L21 HfNi2Sn | r²SCAN | mass density: 11.40 g cm⁻³ | mean NN distance: 2.696 angstrom | unit-cell parameter a: 6.227 angstrom | ⟨d⟩ from the Hf site to its 8 NNs: 2.696 angstrom; vs measured: density = 11.35 g/cm³ (AlCu2Mn type, powder, X-ray density), a = 6.24 Å (diffraction)
HfAl2F8 [C2/m], -2% biaxial strain in the (010) plane | r²SCAN | harmonic mean of the directional hole effective masses: 2.269 m_e | strain energy: 7.615 meV atom⁻¹ | average in-plane stress (tensile positive): -4.199 GPa
Cu2ZnSnS4 [Pmn21], at 8 GPa | HSE06 | average volume per atom: 18.4 Å³/atom; vs measured: Cu2ZnSnS4 (I-4) at ambient pressure: volume = 20.02 Å³/atom (293 K, diffraction)
W2Ru5Ir [Amm2, #38] | PBEsol | bulk modulus B: 350 GPa
In3Ga4Sb3As4 [R3m, #160], (10-10)-plane biaxial strain: -3% | r²SCAN | strain energy: 18.68 meV atom⁻¹ | average in-plane stress (tensile positive): -3.637 GPa
SrMgPt4Sn2 [R-3m, #166], ε_[0001] = +1%, uniaxial | PET-OMAD-S (machine-learned potential) | average volume per atom: 19.9 Å³/atom
SrAuIn [Pnma, #62] | r²SCAN | near-Fermi-level density of states (DOS, window half-width ≈ 0.4 eV): 0.464 states/eV per atom
Bi6S2Te7 [C2/m, #12], (100)-plane biaxial strain: -1.5% | r2SCAN+D3(BJ) | unit-cell parameter a: 21.02 angstrom | lattice parameter b: 4.247 angstrom | lattice constant c: 14.06 angstrom | mass density: 7.495 g cm⁻³ | mean NN distance: 2.946 angstrom | distance from bismuth to the closest atom in its first coordination shell: 2.721 angstrom
MgCdZn2O4 [R3m] | LDA+U (remark: doubtful) | average ε_∞: 4.843 | directionally averaged long-wavelength refractive index: 2.201
Cs2LuInI6 [P4/mmm, #123], P4/mmm-type order, 33% pairs of dissimilar atoms | HLE16 | theoretical band gap: 0.00 eV
NiTl2F6 [P-3m1, #164] | PBEsol | theoretical smallest direct gap: 1.020 eV
SrCu3Ge4O12 [Im-3, #204], (001)-plane biaxial strain: -1% | r²SCAN | net magnetic moment μ: 0.15 μB/atom
C7H4Cl2Se [P2_1/m, #11] | rVV10 (remark: doubtful) | effective mass of electrons: 4.81 m_e
KCNO [Pbcm] | r2SCAN+rVV10 | theoretical smallest direct gap: 5.237 eV
Zr2Ni12Si7 [P-3, #147], (11-20)-plane biaxial strain: -3.6% | LDA | theoretical band gap: 0.00 eV
gamma-Bi2Sn2O7, +2% biaxial strain parallel to (110), zero out-of-plane strain | DD-r2SCANH | theoretical band gap: 4.19 eV; vs measured: unstrained Bi2Sn2O7 (phase not stated): optical gap = 2.79 eV (powder, direct-transition Tauc plot, UV-vis diffuse reflectance)
CN6O [Pnma, #62], at 2 GPa | rev-vdW-DF2 | average volume per atom: 11.7 Å³/atom; vs measured: CN6O (Pnma) at ambient pressure: volume = 13.58 Å³/atom (150 K, diffraction)
K2O [P42/mnm] | MN15-L | effective mass of electrons: 0.35 m_e
Sr5Bi2OSe [P4/mmm, #123] | r2SCAN+rVV10 | theoretical smallest direct gap: 1.193 eV
Co2Pt3Ni2 [R3m, #160] | PBEsol | mass density: 15.24 g cm⁻³ | mean NN distance: 2.529 angstrom | unit-cell parameter a: 2.650 angstrom | lattice constant c: 44.10 angstrom | ⟨d⟩ from the Pt site to its 12 NNs: 2.675 angstrom
Ba2HfSe4 [P2_1/m, #11] | r2SCANh | theoretical band gap: 3.10 eV
BaCo3O4 [Cmmm, #65] | PET-OMat-S (machine-learned potential) | minimum optical phonon frequency ω_min at the Γ point (imaginary modes negative): 65.58 1/cm
ordered CdS0.25Se0.75 [Pmm2, #25], cell parameters taken from Hg4SSe3 | evGW0@r2SCAN | theoretical smallest direct gap: 1.563 eV
SnGe3SSe3 [Cm, #8] | r²SCAN (remark: doubtful: it relaxed to a cell whose proportions differ from the given one's by over 8%) | theoretical band gap: 0.36 eV
Cu2RhAl3 [P4/mmm], on the lattice of Ru2RhAl3 | HSE06 | near-Fermi-level density of states (DOS, window half-width ≈ 0.2 eV): 0.238 states/eV per atom
FeMo [P4/nmm] | r²SCAN (remark: not the ground state) | mass density: 9.110 g cm⁻³ | mean NN distance: 2.595 angstrom | unit-cell parameter a: 3.081 angstrom | lattice constant c: 5.828 angstrom | ⟨d⟩ from the Fe site to its 8 NNs: 2.595 angstrom; vs measured: FeMo (P42/mnm): density = 9 g/cm³
Mg2Cd2S3Se [Pmm2, #25] | HSE06 | strong-absorption onset (α = 10 μm⁻¹): 4.268 eV | reflectivity at 589 nm: 14.04 % | refractive index at a wavelength of 589 nm: 2.198 | imaginary refractive index (589 nm): 0.000 | refractive index at a wavelength of 193 nm: 2.623 | imaginary refractive index (193 nm): 1.207
NbPd2CoSi4 [Pm, #6] | LDA | theoretical band gap: 0.00 eV
Ca2PdH4 [I4/mmm, #139] | HSE06 | theoretical band gap: 0.71 eV
CaCu2O3 [Cmmm] | r²SCAN (remark: doubtful: it includes the strain energy of another functional's geometry) | heat of formation: -1.49 eV/atom
GaBNAs [Pmm2, #25] | HSE06 | theoretical band gap: 0.00 eV
KScIn2Br6 [R3, #146], R3-type order, 80% pairs of dissimilar atoms | MACE-MPA-0 (machine-learned potential) | heat of formation: -1.47 eV/atom